DFT results

Formula & Symmetry & System & Theory & Remark & Result & experimental value \\
\hline
UMoC2(012) slab & Pnma, #62 & - & DFT-PBEsol & - & work function Φ 2.93 eV & - \\
La23AuAl72 & P-6m2 & - & DFT (r2SCAN) & - & net magnetization 0.00 Bohr magnetons per atom & - \\
Hf6N5 & C2/m, #12 & - & DFT (r2SCAN) & - & heat of formation -1.74 eV atom⁻¹ & - \\
AgIn7Si4F24 & P-43m, #215 & - & PBE0 & - & computed bandgap energy 5.10 eV & - \\
YSc(BO3)2 & R-3 & - & DFT (r2SCAN) & - & net magnetization 0.00 Bohr magnetons per atom & - \\
HfS & P4/nmm, #129 & - & DFT (r2SCAN) & - & shear modulus of elasticity 76 GPa; Young's modulus (Y) 191 GPa & - \\
Cu2MoO4 & Fddd, #70 & interstitial Na atom & the study of a defect (r2SCAN, against HSE06's band edges) & - & formation energy of the defect with the Fermi level at mid-gap, under growth conditions that favour it 1.98 eV; interstitial formation energy at mid-gap (elemental reference) -1.02 eV & - \\
Mn5Al & Cmmm, #65 & - & DFT (r2SCAN) & the magnetic order is undecided & maximum local magnetic moment 3.68 μ_B; magnetization 0.28 T; absolute spin polarisation at the Fermi level 11 % & - \\
CrVW2O8 & C2/m, #12 & - & r2SCAN+U & - & net magnetization 0.58 Bohr magnetons per atom & - \\
BaIrO3 & C2/c, #15 & neutral O vacancy defect, O-rich & DFT (r2SCAN) & - & formation energy 2.76 eV & - \\
Cu2HgGeTe3Se & Cm, #8 & - & r2SCAN+rVV10 & - & mean atomic volume 26.8 Å³/atom & - \\
Sc2C & P-3m1, #164 & - & r2SCAN+rVV10 & - & computed bandgap energy 0.00 eV & - \\
BaZnSiO4 & P6_3, #173 & - & an estimate of Ce³⁺'s light (r2SCAN+U ΔSCF and a learned potential's force constants) & - & Ce(III) luminescence Stokes shift (est.) 0.13 eV; est. emission FWHM per band (Ce³⁺ doublet, 300 K) 148 meV & - \\
RhAl31Bi16Sb16 & C2, #5 & - & r2SCAN+rVV10 & - & bulk modulus B0 52 GPa & - \\
FeAl & P4/mmm, #123 & - & DFT (r2SCAN) & - & heat of formation -0.25 eV atom⁻¹ & FeAl (B2, Pm-3m): formation enthalpy = -12.2 kcal/mol, or -0.265 eV/atom \\
Fe2V4O13(110) slab & P2_1/c, #14 & on: anion, u: Fe 0 & r2SCAN+U with 0 eV on Fe & - & H adsorption energy at an anion site -1.01 eV & - \\
BaAg2Sn2 & I4/mmm, #139 & - & DFT (r2SCAN) & - & mean atomic volume 27.1 Å³/atom & volume = 26.26 Å³/atom (diffraction) \\
hexagonal YGaO3 & P6_3cm, #185 & - & DD-RSH-CAM with spin-orbit coupling & - & computed DD-RSH-CAM minimum direct gap minus fundamental gap 0.05 eV & - \\
Ca23NiGe4O32 & Cmmm, #65 & - & hybrid DFT (HSE06) & - & computed bandgap energy 4.19 eV & - \\
Ta3AlC2 & P63/mmc & neutral Al vacancy & DFT (r2SCAN) & - & M_tot(with vacancy) − M_tot(pristine) 0.00 μ_B & - \\
Pb15ZnTe16(100) slab & Im-3m, #229 & - & DFT (r2SCAN) & may be polar & specific surface energy 0.25 J/m^2 & - \\
Y2NiS & Cmcm, #63 & - & DFT (r2SCAN) & - & heat of formation -1.32 eV atom⁻¹ & - \\
CuAlP2S6 & R3 & - & r2SCAN+rVV10 & - & mean atomic volume 19.8 Å³/atom & - \\
MnNi2(311) slab & Cmmm, #65 & - & DFT (r2SCAN) & on (311), O next to Mn, H to Mn and Ni & ΔE‡_diss from H2O(g) (r²SCAN) 0.11 eV; Ea(H2O* dissociation, r2SCAN) 0.66 eV; r2SCAN saddle-point energy for H2O dissociation 0.108 eV & - \\
BaPd3Sn2(10-11) slab & P6mm, #183 & - & DFT (r2SCAN) & - & specific surface energy 0.67 J/m^2 & - \\
BaGaF5 & P2_12_12_1, #19 & start: r²SCAN & GW (G0W0@r2SCAN) & - & computed bandgap energy 10.81 eV & - \\
Sc3SnB(110) slab & Pm-3m, #221 & - & r2SCAN+rVV10 & - & specific surface energy 1.81 J/m^2 & - \\
half-Heusler HfCoBi(110) slab & - & - & RPBE & - & RPBE adsorption energy of N -0.97 eV & - \\
FeCoGa2 & P4/mmm, #123 & - & OFR2 & - & computed bandgap energy 0.00 eV & - \\
PbMg3Ga8Sn4N16(102) slab & I-4m2, #119 & - & DFT (r2SCAN) & may be polar & specific surface energy 1.55 J/m^2 & - \\
BiPtTe & P213 & (201) surface & RPBE & - & work function Φ 4.44 eV & - \\
HfTe5 & Cmcm & scheme: MBD-FI, parts: layers & HSE06+TS (on r2SCAN+D4's structures) & - & HSE06+TS exfoliation energy 18.22 meV Å⁻² & - \\